First-principles data

## AlB3N4 [Imm2]
TPSS results
calculated bandgap: 2.5 eV

## shandite-type Ni3Sn2S2 [R-3m], at 20 GPa
DFT (PBEsol) results
calculated bandgap: 0.0 eV
expt.: Ni3Sn2S2 (R-3m) at ambient pressure: band gap = 0 eV (metallic, no gap)

## TaWCo6 [P4/mmm], +1.6% biaxial strain in the (001) plane, other dimensions held
DFT (PBEsol) results
calculated bandgap: 0.0 eV

## rutile-type RuO2
TPSS results
calculated bandgap: 0.0 eV
expt.: band gap = 0 eV (a metal, no gap)

## indium gallium sulfide InGa3S4 [P3m1, no. 156], (0001) biaxial strain, ε = +2%
r2SCAN+rVV10 results
calculated bandgap: 1.3 eV

## cesium neodymium titanium oxide CsNdTi2O6 [P4/mmm, no. 123]
HSE03 results
remark: doubtful: the k-points may have missed a band edge, or a crossing of bands
calculated bandgap: 2.8 eV

## lead titanium oxide PbTiO3 [Pm-3m, no. 221], pressurized to 5 GPa
LDA (VWN) results
calculated bandgap: 1.5 eV

## magnesium cadmium zinc oxide Mg6CdZnO8 [P4/mmm, no. 123], +1.5% biaxial strain parallel to (001), zero out-of-plane strain
HSE06@PBE results
calculated bandgap: 2.8 eV

## indium gallium selenide InGaSe2 [P-3m1, no. 164], (0001) biaxial strain, ε = -1.2%
HSEsol results
calculated bandgap: 1.4 eV

## Au2FI [Amm2, no. 38]
PBE+D3(BJ) results
calculated bandgap: 0.0 eV

## Li2PtGa [F-43m]
r2SCAN+rVV10 results
calculated bandgap: 0.0 eV

## Ti3Hf2Nb3Si8 [Pmm2]
DFT (PBEsol) results
calculated bandgap: 0.0 eV

## 10H-ZnS [P63mc, no. 186]
DFT (r2SCAN) results
calculated bandgap: 2.7 eV
expt.: ZnS (phase not stated): band gap = 3.68 eV (300 K)

## SiO2 [I4/mmm], -3% uniaxial strain along [100]
DFT (PBEsol) results
calculated bandgap: 5.5 eV
expt.: unstrained SiO2 (quartz, P3121): band gap = 9.0 eV (approximate)

## CuAu-ordered Ga2PAs [P-4m2]
PBE+D3+SOC results
calculated bandgap: 1.1 eV
expt.: Ga2PAs (alloy, F-43m): band gap = 2.0 eV (300 K)

## Al5BN6 [P3m1, no. 156], pressurized to 10 GPa
rev-vdW-DF2 results
calculated bandgap: 4.6 eV

## gold copper iodide AuCu5I6 [P3m1, no. 156], (11-20) biaxial strain, ε = +1%
DFT (PBE) results
calculated bandgap: 1.2 eV

## SnGe3O8 [Pmmm, no. 47]
hybrid DFT (HSE06) results
calculated bandgap: 2.5 eV

## MgGeO2 [Cmc21, no. 36]
GW (G₀W₀@PBE) results
calculated bandgap: 2.9 eV

## SnGe2Si3N8 [C2], -1.6% biaxial strain in the (001) plane
DFT (PBE) results
calculated bandgap: 2.1 eV

## SnGeO4 [Cmmm]
GW (G₀W₀@PBEsol) results
calculated bandgap: 2.7 eV

## gadolinium cobalt boride GdCo3B2 [P6/mmm, no. 191]
DFT (PBEsol) results
calculated bandgap: 0.0 eV

## cubic antiperovskite Ca3NAs, with the lattice vectors of Ca3NP
HSE06@PBE results
calculated bandgap: 1.8 eV

## Mn2AuAl [Pmmm], +1.5% biaxial strain in the (001) plane
DFT (PBEsol) results
calculated bandgap: 0.0 eV